Compound, Symmetry, observed, Theory, Magnetization M [Bohr magnetons per atom]
monoclinic Sc4Mg5Co2, "P2/m, #10", -, r²SCAN, 0.00
CoZn4, I4/m, -, r²SCAN, 0.20
RhSnRuO6, P42nm, -, r²SCAN, 0.12
La2GdV2N6, I4/mmm, -, r²SCAN, 0.00
monoclinic AgMnP2O7, "P2_1/c, #14", -, r²SCAN+U, 0.36
hexagonal titanium monotelluride, "P6_3/mmc, #194", -, r²SCAN, 0.00
rhombohedral Rb4HgPu3S8, "R-3m, #166", -, r²SCAN+rVV10, 0.88
CePtCd, P-62m, -, r²SCAN, 0.38
tetragonal Ba4AgGa, "P4/mmm, #123", -, r²SCAN+rVV10, 0.00
Hf3CoGa3, C2/m, -, r²SCAN, 0.00
tetragonal BaMoFeP2, "I-4m2, #119", -, r²SCAN, 0.49
rhombohedral Rb4VF6, "R-3c, #167", -, r²SCAN+U, 0.00
orthorhombic Ni4Sb, "Imma, #74", -, r²SCAN, 0.32
monoclinic C9H3FMn2O6, "C2/c, #15", -, r²SCAN+rVV10, 0.00
triclinic Y2Co(SO4)2(TeO3)2, "P-1, #2", -, r²SCAN+U, 0.14
tetragonal LuMn4Al8, "I4/mmm, #139", -, r²SCAN, 0.00
Rb6AmO6, R-3, -, r²SCAN, 0.23
trigonal InNpSnCl6, "P-31c, #163", -, r²SCAN+rVV10, 0.44
tetragonal Ti2CrAl, "P4/mmm, #123", -, r²SCAN, 0.00
perovskite-type GdRh3B, -, "saturation moment per atom 1.374 μB (cubic perovskite, ceramic, 2 K, isothermal magnetisation)", r²SCAN, 1.27
orthorhombic BaCeCuSeS2, "Cmcm, #63", -, r²SCAN+rVV10, 0.00
orthorhombic copper(II) sulfate, "Pban, #50", -, r²SCAN+U+rVV10, 0.00
orthorhombic Li2UCl5, "Pmmn, #59", -, r²SCAN+U, 0.00
cubic Na6VI8, "Fm-3m, #225", -, r²SCAN+U+rVV10, 0.00